DFT results

Crystal; Symmetry; System; Functional; Remark; Result; experiment
SnSi5C3Ge3; Pm; Al at the Si position (AlSi) (site 3 of 5), 10% Al substitution; PBE; -; density of states N(E) averaged over approximately EF ± 0.4 eV 0.106 states/eV per atom; -
theta-Al2O3; C2/m; -; LDA; -; atomic volume 9.1 Å³/atom; volume = 9.37 Å³/atom (diffraction)
WCr2P3; P-6m2; neutral W-on-Cr antisite defect (WCr), periodic cell with 24 atoms; PBEsol; -; density of states N(E) averaged over approximately EF ± 0.4 eV 0.525 states/eV per atom; -
HfWNi4; C2/m; -; PBEsol; -; computed band-gap energy 0.00 eV; -
rock-salt HfN; -; -; PBEsol; -; "isotropic Poisson ratio (VRH) 0.253; longitudinal acoustic velocity (polycrystalline average) 6.098 km/s; transverse elastic wave velocity in the polycrystal 3.506 km/s; θD^el 516.4 K"; Poisson's ratio = 0.25 (cubic), Debye temperature = 421 K (B1, calorimetric, computed per mole of metal atoms, not per mole of all atoms, low-temperature specific heat)
Zr4Ti2NbMoSi8; Cm; -; r²SCAN; -; density of states N(E) averaged over approximately EF ± 0.4 eV 0.445 states/eV per atom; -
Li2TaNbO6; Amm2; -; PBE; -; "harmonic mean of the directional hole effective masses 3.288 mₑ; shear modulus (VRH average) 20.88 GPa; Hill Young's modulus EH 56.92 GPa; isotropic Poisson ratio (VRH) 0.363; longitudinal acoustic velocity (polycrystalline average) 4.679 km/s"; -
CuAl2-type FeSn2; -; -; PBEsol; not the ground state; net magnetic moment μ 0.47 Bohr magnetons per atom; -
W2Mo2S5Se3; P3m1; neutral Mo vacancy (site 1 of 2), 36-atom cell; r2SCAN+D3(BJ); -; "average nearest-neighbor outward relaxation at the defect site 0.093 angstrom; largest atomic shift in the host crystal 0.167 angstrom"; -
WMoSe4; C2/m; two-dimensional crystal, 3 monolayers; PBE+D3(BJ); -; E_vac − E_VBM 4.91 eV; -
TaTi3Si4; Pmmm; -; LAK; doubtful: it includes the strain energy of another functional's geometry; formation energy from the elements -0.35 eV atom⁻¹; -
Al2PSb; P3m1; -; HSE06; -; "computed widest DOS gap near the Fermi level EF 1.111 eV; computed ε(lowest unoccupied) − ε(highest occupied) 1.111 eV"; -
CoAl; -; (001) film, about 12 Å thick (on the ordered crystal's own axes), with Ag for the outermost Al; PBEsol; -; computed band-gap energy 0.00 eV; -
monoclinic HfO2; P21/c; (010) surface, 10.4 Å film; HSE06@PBE; -; E_vac − E_VBM 4.92 eV; -
Ge5Si9; R3m; P at the Ge position (PGe) (site 5 of 5), 1-in-15 replacement; GFN1-xTB (tight binding); -; "computed widest DOS gap near the Fermi level EF 0.215 eV; computed ε(lowest unoccupied) − ε(highest occupied) 0.000 eV"; -
Ga2NP; P3m1; neutral P vacancy (VP) (site 2 of 3), 36-atom supercell, elemental reference states; PET-OMat-S (machine-learned potential); -; ΔEf 1.25 eV; -
ZnCl2; P42/nmc; sheet, 2 layers; PET-OMAD-S+D3(BJ) (machine-learned potential); -; cleaving energy 0.27 J/m²; -
Al4GeO8; C2/m; (001) slab, d_slab = 7.6 Å; PBEsol; -; E_vac − E_VBM 6.66 eV; -
Ga2AsSb; P3m1; -; PBE; -; atomic volume 26.8 Å³/atom; -
Al4In2Ga2Te3Se5; Pm; -; MACE-MPA-0+D3(BJ) (machine-learned potential); -; compression modulus 27 GPa; -
1T-NiTe2; P-3m1; (10-10) surface, 13.3 Å film; PBEsol; -; "average nearest-neighbor distance 2.511 angstrom; distance between the top and bottom atomic planes of the slab 11.86 angstrom; minimum nearest-neighbour distance 2.489 angstrom"; -
SrAu2O4; I41/a; neutral Au interstitial, 28-atom cell, from the pure elements; MACE-MPA-0 (machine-learned potential); -; ΔEf 3.39 eV; -
CoCuSi2; Pmn21; (010) slab, d_slab = 15.6 Å; PET-OMat-S (machine-learned potential); -; γ_surf 1.58 J/m²; -
SiC; I-4m2; neutral Si-on-C antisite, under -1.2% of biaxial strain in the (001) plane, 32-atom cell; HSE06@PBE; -; "computed widest DOS gap near the Fermi level EF 1.181 eV; computed ε(lowest unoccupied) − ε(highest occupied) 1.181 eV"; undoped SiC (2H, P63mc): band gap = 3.33 eV